Q: What does GGA-PBEsol give for ordered Hf₀.₂Zr₀.₈N (R3̄m, rhombohedral)?
A: The incompressibility is 269 GPa.

Q: What does HSE06+D3 give for MgAg₂SiS₄ (Pc, monoclinic)?
A: The total magnetic moment per atom is 0.00 μ_B/atom.

Q: What does r2SCAN+rVV10, against HSE06's band edges give for an Ag-on-Cd substitution (Ag_Cd) in ordered CdTe₀.₇₅Se₀.₂₅ (Pmm2, orthorhombic)?
A: The energy of the defect's acceptor level (E_VBM = 0) is 0.38 eV and the min(ET − EV, EC − ET) for the deepest defect level is 0.38 eV.

Q: What does r²SCAN give for the (20-21) surface of BaPd6Ga4 (P-6m2)?
A: The surface energy γ is 1.01 J/m2.

Task: estimate the r²SCAN result for Zr₃₂C₃₁ (Pm3̄m, cubic).
Answer: total magnetic moment per atom 0.00 μ_B/atom

Task: estimate the r²SCAN result for Sn₂Pt (Pnnm, orthorhombic).
Answer: ΔEf -0.41 eV/atom

Task: estimate the HSE06 with spin-orbit coupling where it matters, at 300 K result for HgZn2Te3 (Cc).
Answer: HSE06 density-of-states hole mass mdh 0.59 m_0

Q: What does r²SCAN give for Mn₄ZrYGe₄ (P4/mmm, tetragonal)?
A: The volume per atom is 17.2 Å³/atom.

Q: What does RPBE give for K₂N₃Br(101̄4) (R3̄m, rhombohedral) (remark: relaxed again to a volume 11% larger than its try's)?
A: The DFT-RPBE adsorption energy E_ads of H is 1.08 eV.

Task: estimate the HSE06 with independent particles, at long wavelengths result for GeS₃ (P2₁/m, monoclinic) (wavelength: 589).
Answer: long-wavelength refractive index (HSE06-IPA) 3.13 and static-limit birefringence Δn(0) at the HSE06 independent-particle level 0.500
Experimentally, GeS3 (amorphous) has a refractive index of 2.113 (at 589 nm).

Q: What does HSE give for Ni₂CaGe₂ (I4/mmm, tetragonal)?
A: The theoretical band gap is 0.00 eV.

Q: What does r²SCAN give for the (110) surface of Sr5Bi2O2 (Ima2)?
A: The surface energy γ is 0.61 J/m2.

Task: estimate the evGW0 from r2SCAN result for MgBeSi2P4 (I-4).
Answer: evGW0 direct band gap 2.32 eV

Task: estimate the r2SCAN+rVV10 result for CuZr₂Si₂(201̄) (C2/m, monoclinic).
Answer: surface energy γ 2.26 J/m2

Q: What does r²SCAN give for In₂Sr₃P₄ (Pnnm, orthorhombic)?
A: The theoretical band gap is 0.99 eV.

Task: estimate the r2SCAN+rVV10 result for Cs₂P₃ (Fmmm, orthorhombic).
Answer: volume per atom 35.0 Å³/atom
In the lab, Cs2P3 (Fmmm) shows a volume of 35.29 Å³/atom (diffraction).